First-principles data

[r2SCAN meta-GGA] hexagonal Sc2(SO3)3 (P63/m, no. 176): bulk/shear modulus ratio = 1.40, longitudinal acoustic velocity = 3.70 km s⁻¹, transverse acoustic velocity = 2.24 km s⁻¹, vm = 2.47 km s⁻¹, Debye temperature = 296 K, minimum lattice thermal conductivity = 0.74 W m⁻¹ K⁻¹
[r2SCAN meta-GGA] cubic Pb2Hg4O(NO3)6 (Fd-3m, no. 227): bulk/shear modulus ratio = 4.65, longitudinal acoustic velocity = 3.03 km s⁻¹, transverse acoustic velocity = 1.24 km s⁻¹, vm = 1.40 km s⁻¹, Debye temperature = 169 K, minimum lattice thermal conductivity = 0.50 W m⁻¹ K⁻¹
[r²SCAN+U] Na2Mn(SO4)2·2H2O (P21/c): bulk/shear modulus ratio = 2.08, longitudinal acoustic velocity = 5.17 km s⁻¹, transverse acoustic velocity = 2.80 km s⁻¹, vm = 3.12 km s⁻¹, Debye temperature = 426 K, minimum lattice thermal conductivity = 1.3 W m⁻¹ K⁻¹
[r2SCAN meta-GGA] hexagonal MgPt2B (P6222, no. 180) (remark: metallic, and in good metals electrons carry most of the heat): bulk/shear modulus ratio = 7.34, longitudinal acoustic velocity = 4.07 km s⁻¹, transverse acoustic velocity = 1.38 km s⁻¹, vm = 1.57 km s⁻¹, Debye temperature = 190 K, minimum lattice thermal conductivity = 0.63 W m⁻¹ K⁻¹
[r2SCAN meta-GGA] tetragonal BaMnNiP2 (I-4m2, no. 119) (remark: metallic, and in good metals electrons carry most of the heat): bulk/shear modulus ratio = 1.73, longitudinal acoustic velocity = 4.75 km s⁻¹, transverse acoustic velocity = 2.71 km s⁻¹, vm = 3.02 km s⁻¹, Debye temperature = 334 K, minimum lattice thermal conductivity = 0.78 W m⁻¹ K⁻¹
[r2SCAN meta-GGA] NbV4Sn (F-43m) (remark: metallic, and in good metals electrons carry most of the heat): bulk/shear modulus ratio = 3.67, longitudinal acoustic velocity = 5.55 km s⁻¹, transverse acoustic velocity = 2.48 km s⁻¹, vm = 2.80 km s⁻¹, Debye temperature = 336 K, minimum lattice thermal conductivity = 0.95 W m⁻¹ K⁻¹
[r2SCAN meta-GGA] monoclinic Zr3Ni2Ge4 (C2/m, no. 12) (remark: metallic, and in good metals electrons carry most of the heat): bulk/shear modulus ratio = 2.41, longitudinal acoustic velocity = 5.40 km s⁻¹, transverse acoustic velocity = 2.79 km s⁻¹, vm = 3.13 km s⁻¹, Debye temperature = 366 K, minimum lattice thermal conductivity = 0.95 W m⁻¹ K⁻¹
[r2SCAN meta-GGA] tetragonal TaV2PtN (P4/mmm, no. 123) (remark: metallic, and in good metals electrons carry most of the heat): bulk/shear modulus ratio = 1.74, longitudinal acoustic velocity = 5.88 km s⁻¹, transverse acoustic velocity = 3.35 km s⁻¹, vm = 3.73 km s⁻¹, Debye temperature = 469 K, minimum lattice thermal conductivity = 1.3 W m⁻¹ K⁻¹
[r2SCAN meta-GGA] monoclinic Ba2Zr6O13 (C2/m, no. 12) (remark: metallic, and in good metals electrons carry most of the heat): bulk/shear modulus ratio = 2.44, longitudinal acoustic velocity = 5.86 km s⁻¹, transverse acoustic velocity = 3.01 km s⁻¹, vm = 3.38 km s⁻¹, Debye temperature = 405 K, minimum lattice thermal conductivity = 1.1 W m⁻¹ K⁻¹
[r²SCAN+rVV10] gratonite Pb9As4S15: bulk/shear modulus ratio = 2.10, longitudinal acoustic velocity = 3.06 km s⁻¹, transverse acoustic velocity = 1.65 km s⁻¹, vm = 1.84 km s⁻¹, Debye temperature = 186 K, minimum lattice thermal conductivity = 0.41 W m⁻¹ K⁻¹
[r2SCAN meta-GGA] KNi2In9 (P6/mmm) (remark: metallic, and in good metals electrons carry most of the heat): bulk/shear modulus ratio = 2.06, longitudinal acoustic velocity = 3.49 km s⁻¹, transverse acoustic velocity = 1.90 km s⁻¹, vm = 2.12 km s⁻¹, Debye temperature = 219 K, minimum lattice thermal conductivity = 0.49 W m⁻¹ K⁻¹
[r²SCAN+rVV10] triclinic bromobenzeneboronic acid (P-1, no. 2): bulk/shear modulus ratio = 1.96, longitudinal acoustic velocity = 3.21 km s⁻¹, transverse acoustic velocity = 1.77 km s⁻¹, vm = 1.97 km s⁻¹, Debye temperature = 265 K, minimum lattice thermal conductivity = 0.77 W m⁻¹ K⁻¹
[r²SCAN+rVV10] tetragonal Sr8Sb5I (I-4, no. 82): bulk/shear modulus ratio = 1.56, longitudinal acoustic velocity = 3.61 km s⁻¹, transverse acoustic velocity = 2.13 km s⁻¹, vm = 2.36 km s⁻¹, Debye temperature = 213 K, minimum lattice thermal conductivity = 0.40 W m⁻¹ K⁻¹
[r2SCAN meta-GGA] orthorhombic Ba3Pd4Si4 (Immm, no. 71) (remark: metallic, and in good metals electrons carry most of the heat): bulk/shear modulus ratio = 2.67, longitudinal acoustic velocity = 4.22 km s⁻¹, transverse acoustic velocity = 2.11 km s⁻¹, vm = 2.37 km s⁻¹, Debye temperature = 248 K, minimum lattice thermal conductivity = 0.58 W m⁻¹ K⁻¹
[r2SCAN meta-GGA] rhombohedral Mn4Co8GaSi3 (R-3m, no. 166) (remark: metallic, and in good metals electrons carry most of the heat): bulk/shear modulus ratio = 1.85, longitudinal acoustic velocity = 7.00 km s⁻¹, transverse acoustic velocity = 3.93 km s⁻¹, vm = 4.37 km s⁻¹, Debye temperature = 585 K, minimum lattice thermal conductivity = 1.7 W m⁻¹ K⁻¹
[r2SCAN meta-GGA] orthorhombic CuPt2RhO6 (Cmmm, no. 65) (remark: metallic, and in good metals electrons carry most of the heat): bulk/shear modulus ratio = 4.50, longitudinal acoustic velocity = 5.29 km s⁻¹, transverse acoustic velocity = 2.19 km s⁻¹, vm = 2.48 km s⁻¹, Debye temperature = 331 K, minimum lattice thermal conductivity = 1.1 W m⁻¹ K⁻¹
[r2SCAN meta-GGA] cubic TiPdCuAl (F-43m, no. 216) (remark: metallic, and in good metals electrons carry most of the heat): bulk/shear modulus ratio = 3.23, longitudinal acoustic velocity = 5.65 km s⁻¹, transverse acoustic velocity = 2.65 km s⁻¹, vm = 2.98 km s⁻¹, Debye temperature = 366 K, minimum lattice thermal conductivity = 1.0 W m⁻¹ K⁻¹
[r2SCAN meta-GGA] hexagonal Pt9Ga3B4 (P-62c, no. 190) (remark: metallic, and in good metals electrons carry most of the heat): bulk/shear modulus ratio = 3.47, longitudinal acoustic velocity = 4.32 km s⁻¹, transverse acoustic velocity = 1.97 km s⁻¹, vm = 2.22 km s⁻¹, Debye temperature = 278 K, minimum lattice thermal conductivity = 0.81 W m⁻¹ K⁻¹
[r2SCAN meta-GGA] orthorhombic LuNiSn4 (Cmmm, no. 65) (remark: metallic, and in good metals electrons carry most of the heat): bulk/shear modulus ratio = 2.04, longitudinal acoustic velocity = 3.76 km s⁻¹, transverse acoustic velocity = 2.05 km s⁻¹, vm = 2.28 km s⁻¹, Debye temperature = 240 K, minimum lattice thermal conductivity = 0.55 W m⁻¹ K⁻¹
[r²SCAN+U] monoclinic Sr2BiNiO6 (P21/c, no. 14): bulk/shear modulus ratio = 2.20, longitudinal acoustic velocity = 5.36 km s⁻¹, transverse acoustic velocity = 2.85 km s⁻¹, vm = 3.19 km s⁻¹, Debye temperature = 404 K, minimum lattice thermal conductivity = 1.1 W m⁻¹ K⁻¹
[r2SCAN meta-GGA] hexagonal Zr2Rh3Al (P63/mmc, no. 194) (remark: metallic, and in good metals electrons carry most of the heat): bulk/shear modulus ratio = 3.01, longitudinal acoustic velocity = 5.51 km s⁻¹, transverse acoustic velocity = 2.65 km s⁻¹, vm = 2.98 km s⁻¹, Debye temperature = 349 K, minimum lattice thermal conductivity = 0.94 W m⁻¹ K⁻¹
[r2SCAN meta-GGA] Ca2Ni4RhGe3 (P-4m2) (remark: metallic, and in good metals electrons carry most of the heat): bulk/shear modulus ratio = 3.02, longitudinal acoustic velocity = 5.00 km s⁻¹, transverse acoustic velocity = 2.40 km s⁻¹, vm = 2.70 km s⁻¹, Debye temperature = 319 K, minimum lattice thermal conductivity = 0.86 W m⁻¹ K⁻¹
[r2SCAN meta-GGA] Na2Pd(SeO4)2 (P-1): bulk/shear modulus ratio = 2.26, longitudinal acoustic velocity = 3.64 km s⁻¹, transverse acoustic velocity = 1.92 km s⁻¹, vm = 2.14 km s⁻¹, Debye temperature = 259 K, minimum lattice thermal conductivity = 0.69 W m⁻¹ K⁻¹
[r2SCAN meta-GGA] tetragonal MnPd7Te2 (I4/mmm, no. 139) (remark: metallic, and in good metals electrons carry most of the heat): bulk/shear modulus ratio = 3.66, longitudinal acoustic velocity = 4.26 km s⁻¹, transverse acoustic velocity = 1.91 km s⁻¹, vm = 2.15 km s⁻¹, Debye temperature = 245 K, minimum lattice thermal conductivity = 0.66 W m⁻¹ K⁻¹
[r2SCAN meta-GGA] orthorhombic Mg2Ir2In (Immm, no. 71) (remark: metallic, and in good metals electrons carry most of the heat): bulk/shear modulus ratio = 2.62, longitudinal acoustic velocity = 4.18 km s⁻¹, transverse acoustic velocity = 2.10 km s⁻¹, vm = 2.36 km s⁻¹, Debye temperature = 267 K, minimum lattice thermal conductivity = 0.68 W m⁻¹ K⁻¹
[r2SCAN meta-GGA] orthorhombic Zr5Bi (Cmmm, no. 65) (remark: metallic, and in good metals electrons carry most of the heat): bulk/shear modulus ratio = 3.09, longitudinal acoustic velocity = 4.13 km s⁻¹, transverse acoustic velocity = 1.96 km s⁻¹, vm = 2.21 km s⁻¹, Debye temperature = 230 K, minimum lattice thermal conductivity = 0.55 W m⁻¹ K⁻¹
[r2SCAN meta-GGA] cubic Ti6Ni7Zn16 (Fm-3m, no. 225) (remark: metallic, and in good metals electrons carry most of the heat): bulk/shear modulus ratio = 2.55, longitudinal acoustic velocity = 5.31 km s⁻¹, transverse acoustic velocity = 2.70 km s⁻¹, vm = 3.02 km s⁻¹, Debye temperature = 377 K, minimum lattice thermal conductivity = 1.0 W m⁻¹ K⁻¹
[r2SCAN meta-GGA] orthorhombic Ni2CrSe4 (Imma, no. 74) (remark: metallic, and in good metals electrons carry most of the heat): bulk/shear modulus ratio = 2.25, longitudinal acoustic velocity = 4.36 km s⁻¹, transverse acoustic velocity = 2.30 km s⁻¹, vm = 2.57 km s⁻¹, Debye temperature = 289 K, minimum lattice thermal conductivity = 0.71 W m⁻¹ K⁻¹
[r²SCAN+rVV10] rhombohedral silver bismuth ditelluride (R-3m, no. 166): bulk/shear modulus ratio = 2.64, longitudinal acoustic velocity = 3.21 km s⁻¹, transverse acoustic velocity = 1.61 km s⁻¹, vm = 1.81 km s⁻¹, Debye temperature = 175 K, minimum lattice thermal conductivity = 0.38 W m⁻¹ K⁻¹
[r2SCAN meta-GGA] YRh3Ga2 (P6/mmm) (remark: metallic, and in good metals electrons carry most of the heat): bulk/shear modulus ratio = 2.00, longitudinal acoustic velocity = 5.54 km s⁻¹, transverse acoustic velocity = 3.04 km s⁻¹, vm = 3.38 km s⁻¹, Debye temperature = 393 K, minimum lattice thermal conductivity = 0.98 W m⁻¹ K⁻¹
[r2SCAN meta-GGA] PtGe (C2/m): bulk/shear modulus ratio = 4.58, longitudinal acoustic velocity = 3.84 km s⁻¹, transverse acoustic velocity = 1.58 km s⁻¹, vm = 1.79 km s⁻¹, Debye temperature = 207 K, minimum lattice thermal conductivity = 0.59 W m⁻¹ K⁻¹ [experiment: PtGe (orthorhombic MnP-type, Pnma): Debye temperature = 274 K (ceramic, calorimetric, low-temperature specific heat fit below 6 K)]
[r²SCAN+rVV10] monoclinic C16H12CuN8 (C2/c, no. 15): bulk/shear modulus ratio = 3.64, longitudinal acoustic velocity = 3.74 km s⁻¹, transverse acoustic velocity = 1.68 km s⁻¹, vm = 1.89 km s⁻¹, Debye temperature = 255 K, minimum lattice thermal conductivity = 0.81 W m⁻¹ K⁻¹